Calculated properties

| crystal | symmetry | case | theory | remark | result | observed |
|---|---|---|---|---|---|---|
| rhombohedral Zn2SnSiO6 | R3 | - | DFT (PBE) | - | conduction-band effective mass 0.24 m0 | - |
| corundum-type In2O3 | - | biaxially strained by -2% in the (0001) plane | DFT (PBE) | - | strain energy per atom 10.19 meV/atom; average in-plane stress (tensile positive) -6.020 GPa | - |
| B2S3 | R-3c | - | DFT-LDA | - | hole effective mass mh* harmonically averaged over directions 0.503 m0 | - |
| cubic ordered Sn0.125Ge0.875 | P-43m | - | MACE-MPA-0 (machine-learned potential) | - | formation energy from the elements 0.03 eV/atom | - |
| monoclinic PbGe3Se4 | Cm | biaxially strained by +2% in the (010) plane | DFT (PBE) | - | strain energy per atom 2.367 meV/atom; average in-plane stress (tensile positive) 0.501 GPa | - |
| rhombohedral ordered Ge1.5Si1.5N4 | R3 | - | DFT-LDA | - | lattice constant a 9.323 angstrom; c 5.724 angstrom; ρ 4.789 g/cm^3; mean nearest-neighbor separation 1.756 angstrom | - |
| BaCaZr2O6 | P4/mmm | on the lattice of BaSrZr2O6 | DFT (PBEsol) | - | calculated E_gap 3.17 eV | - |
| tetragonal Ba2HfPbO6 | P4/mmm | - | DFT (PBE) | - | lattice constant a 4.272 angstrom; c 8.527 angstrom; ρ 8.070 g/cm^3; mean nearest-neighbor separation 2.289 angstrom; minimum first-shell distance around Hf 2.069 angstrom; d_max from Hf to its first coordination shell 2.136 angstrom | - |
| rhombohedral Ti5W3C4 | R3m | under biaxial strain of +1% in the (0001) plane, other dimensions fixed | DFT (PBEsol) | - | density of states N(E) averaged over approximately EF ± 0.4 eV 0.680 states/eV per atom; strain energy per atom 3.723 meV/atom; average in-plane stress (tensile positive) 4.730 GPa | - |
| Bi2SbAsSe3Te3 | - | sheet, +2% biaxial strain in its plane | DFT (PBEsol) | doubtful | hole effective mass mh* harmonically averaged over directions 0.886 m0 | - |
| rhombohedral Ga2SbB3N6 | R3 | under 3 GPa | rev-vdW-DF2 | - | calculated Eg^dir 2.389 eV | - |
| trigonal Nb4CN3 | P3m1 | - | r2SCAN meta-GGA | - | formation energy from the elements -0.99 eV/atom | - |
| orthorhombic AlB2N3 | Cmcm | under 4 GPa | rev-vdW-DF2 | - | volume per atom 9.6 Å3/atom | - |
| HfTi3Si8 | Amm2 | -2% biaxial strain in the (100) plane | DFT-LDA | - | density of states N(E) averaged over approximately EF ± 0.4 eV 0.268 states/eV per atom | - |
| NbNi3 | Pmmn | +1.2% biaxial strain in the (010) plane | PET-MAD-S 1.6 (machine-learned potential) | - | volume per atom 12.2 Å3/atom | unstrained NbNi3 (Pmmn): volume 12.32 Å³/atom (diffraction) |
| NiAs-type MnSe | - | - | DFT (PBE) | - | maximum local spin moment 3.939 μ_B | - |